crystal	space group	case	method	result	measured
Ba₃SrTa₂O₉ (barium strontium tantalum oxide)	P3̄m1	+1% biaxial strain parallel to (112̄0)	AM05	direction-averaged hole mass m_h (harmonic mean) 1.775 m_0; strain energy per atom 1.749 meV per atom; mean biaxial stress (tension positive) 1.728 GPa	-
VSnSe₄ (vanadium tin selenide)	-	freestanding sheet, +1% uniaxial strain along the shortest lattice vector	DFT (PBEsol)	lattice constant a 3.499 Å; lattice parameter b 6.566 Å; average nearest-neighbor distance 2.524 Å; vertical height h between the lowest and highest atoms 3.111 Å; smallest first-neighbour distance of selenium 2.470 Å; largest Se–ligand distance in the first coordination shell 2.718 Å	-
6H-silicon carbide	P6₃mc	-	DFT (PBE)	energy relative to the R3m phase -0.15 meV per atom	-
strontium hafnate	Imma	uniaxial [100] strain of +0.5%	HSE06@PBE	calculated min. direct gap 5.959 eV	SrHfO3 (Pnma): band gap = 6.1 eV (film, spectroscopic ellipsometry)